Calculations on TlInSeS in R3m (temperature: 300, bands: hse06, carriers: electrons, doping: 19) with phonons at Γ and the response to a field (r²SCAN+rVV10) yield a static relative permittivity supplied to AMSET of 34.8 and an effective phonon energy for polar optical scattering of 22 meV.
With HSE06, we obtain for L-SbOF a magnetization M of 0.00 μB per atom.
With HSE06, we obtain for Ca4LaBiTa2O12 in P1 a computed Eg of 4.90 eV.
With r²SCAN, we obtain for Nd4Cd15S21 in P31m a formation enthalpy of -1.17 eV per atom.
Calculations on Ag2Cr3Hf4Si3O24 in P1 with r²SCAN, of the electrons alone, at long wavelengths yield a refractive index of 1.960 and a birefringence Δn of 0.070.
With r²SCAN+rVV10, we obtain for CsNaSn2Sb2 in R-3m a ρ of 4.92 g/cc, a decomposition energy ΔEd (compound minus competing phases) of 16 meV per atom and a cohesive energy (E_coh) of 2.78 eV per atom.
With r²SCAN+U, we obtain for SrCu3Sn4O12 in Im-3 an average volume per atom of 11.4 Å³ per atom.
Calculations on CsW(O2)F5 in C2 with r²SCAN+rVV10 yield an average volume per atom of 16.8 Å³ per atom.
Calculations on the (11-23) facet of SiC in R-3m with r²SCAN yield a surface formation energy of 3.13 J m-2. Experiment gives SiC (phase not stated) a mean surface energy of 2.8 J/m² (ceramic).
With r²SCAN+rVV10, we obtain for InSn2Sb in I-42d a hyperbolic bandwidth of 0.00 eV, a CIELAB chroma of 0.0, a CIE 1976 lightness (L*) of 73, an a* (+ red, − green) of 0.00, a b* color value (+ yellow, − blue) of 0.0 and a solar absorptivity of a planar surface of 53 %.
Calculations on Fe4CoNi in C2/m with r²SCAN yield a G of 83 GPa and a Young's modulus of elasticity of 216 GPa.
Calculations on CuTiNbO5 in P2_1/c (non-spin-polarized) with HSE06 yield a computed direct band gap of 2.46 eV and a ρ of 4.78 g/cc.
Calculations on YNbCo2Sb2 in P-4m2 with r²SCAN yield a formation enthalpy of -0.56 eV per atom.
Calculations on CsNaLi2Lu2O5 in Cmcm with HSE06 yield a computed Eg of 5.33 eV.
With HSE06, we obtain for AuSbS2 in C2/c (temperature: 300) a lattice thermal conductivity along the c axis at 300 K (BTE, HSE06) of 0.65 W/m·K.
With Meep, on r²SCAN with the gap of HSE06, we obtain for Ag3SnGe3SiP6 in Cm a 365 nm extinction ratio as a wire-grid polarizer of 65.7 dB and a WGP transmission T (λ = 365 nm) of 57 %.
Calculations on cotunnite HfO2 with r²SCAN yield a G of 104 GPa and a Young's modulus of elasticity of 275 GPa. In experiments on HfO2 (P21/c), the shear modulus is 109.2 GPa (powder, sonic resonance at room temperature). In experiments on HfO2 (phase not stated), the Young's modulus is 220 GPa.
Calculations on BaSrBiInO6 in P21 (wavelength: 580, thickness: 500, diameter: 5, bias: 0, gap: HSE06, bands: semilocal, shift: -0.62) with AMSET (on r²SCAN's bands) (remark: with an input set by hand) yield an electron mobility (μe) in the PD of 46.1 cm² V⁻¹ s⁻¹ and a hole drift mobility in the photodiode of 4.0 cm² V⁻¹ s⁻¹.
Calculations on C2ON2 in Pbcn with r²SCAN yield a magnetization M of 0.00 μB per atom.
Calculations on MgNi3Ge2 in P6mm with PBEsol yield a ρ of 6.82 g/cc, a decomposition energy ΔEd (compound minus competing phases) of 51 meV per atom and an electronic DOS g(EF) of 0.67 per eV per atom.
Calculations on fergusonite YNbO4 in C2/c with HSE06 yield a magnetization M of 0.00 μB per atom.
With r²SCAN, we obtain for YMg9 in P-6m2 a formation enthalpy of 0.02 eV per atom.
Calculations on YCAt in C2/m with r²SCAN+D4 yield a ρ of 6.60 g/cc, a decomposition energy ΔEd (compound minus competing phases) of -11 meV per atom and an electronic DOS g(EF) of 0.33 per eV per atom.
With r²SCAN+rVV10, we obtain for hexagonal GaTe in P6_3/mmc (temperature: 300, grain: 50) a phonon thermal conductivity κph in the direction where it is highest, from the Boltzmann equation with r2SCAN at 300 K of 17.77 W/m·K, an isotope-pure κph at T = 300 K, averaged over directions (BTE, r2SCAN) of 13.09 W/m·K, a fractional four-phonon contribution to the inverse lifetime of heat-carrying phonons at 300 K from Boltzmann transport theory at the r2SCAN level of 13.3 %, a thermal-conductivity-weighted median phonon mean free path at 300 K from r2SCAN BTE calculations of 127.0 nm, a lattice thermal conductivity along the a axis at 300 K from the Boltzmann transport equation with r2SCAN of 17.77 W/m·K and a κL along b at 300 K (r2SCAN, phonon BTE) of 17.77 W/m·K. In the lab, GaTe (C2/m) shows a thermal conductivity of 8 W/(m K) (single crystal, 300 K, laser flash).